Simulation summary

TASK run on Ti2CoAl5 (P4/mmm) (remark: doubtful: the run may have ended in a false, metastable or unconverged electronic or spin state) finished: density of states within about 0.2 eV of the Fermi energy = 0.444 states/eV per atom, spin polarization near the Fermi level = -33.24 %, highest spin moment of any atom = 1.384 Bohr magnetons
DFT-PBEsol run on UIrSi (Pnma), +1% biaxial strain parallel to (001) finished: density of states within about 0.4 eV of the Fermi energy = 1.731 states/eV per atom, spin polarization near the Fermi level = 42.10 %, highest spin moment of any atom = 0.981 Bohr magnetons, strain energy Es = 2.012 meV per atom, average in-plane normal stress (+ tensile, − compressive) = 1.824 GPa
DFT-PBEsol run on Y4C3 (I-43d), at 4.5 GPa finished: atomic volume = 16.1 Å³ per atom
DFT-PBEsol run on Fe9Ge (C2/m), NM calculation (remark: doubtful: the cells may differ in a second way, such as a distortion that only some of them made, so their differences needn't come from the stated change) finished: mass density = 9.118 g/cc, average nearest-neighbor distance ⟨dNN⟩ = 2.268 Å; vs lab value: Fe0.9Ge0.1 (α solid solution, Im-3m): density = 7.97 g/cm³ (heat treated at 1000 C)
optB88-vdW run on ordered Hf0.5Zr0.5I2Cl (C2) (remark: doubtful) finished: density of states within about 0.2 eV of the Fermi energy = 0.502 states/eV per atom
r2SCAN+D3(BJ) run on rock salt zinc sulfide (Fm-3m), -2.4% biaxial strain parallel to (001) finished: atomic volume = 15.5 Å³ per atom; vs lab value: unstrained ZnS (4-layer polytype, P63mc): volume = 19.81 Å³/atom (diffraction)
DFT-PBEsol run on arsenic trioxide (P6_3mc) finished: mass density = 5.479 g/cc, average nearest-neighbor distance ⟨dNN⟩ = 1.874 Å, lattice parameter a = 6.975 Å, unit-cell edge length c = 5.692 Å, average As-site bond length (first coordination sphere) = 2.262 Å; vs lab value: As2O3 (phase not stated): density = 3.865 g/cm³ (289 K, specific gravity 60/60 F)
r2SCAN+rVV10 run on Mg3Sn4GeO8 (Pm), at 3 GPa finished: atomic volume = 14.8 Å³ per atom
HSE12s run on Y5ScNi2Zn4 (C2/m) finished: atomic volume = 21.2 Å³ per atom
DFT-HSE06 run on Al2Se3S2 (Cm), uniaxial strain ε = +2% along [010] finished: calculated direct band gap = 3.019 eV, hole eff. mass (directional harmonic avg.) = 1.048 mₑ, strain energy Es = 2.685 meV per atom, σ (uniaxial, tension positive) = 1.820 GPa
MVS run on Cs3K2AgSb2 (R-3m) (remark: doubtful) finished: hole eff. mass (directional harmonic avg.) = 1.372 mₑ
r2SCAN+rVV10 run on BaNi4O7 (P63/m) finished: density of states within about 0.4 eV of the Fermi energy = 0.302 states/eV per atom, spin polarization near the Fermi level = -97.87 %, highest spin moment of any atom = 1.655 Bohr magnetons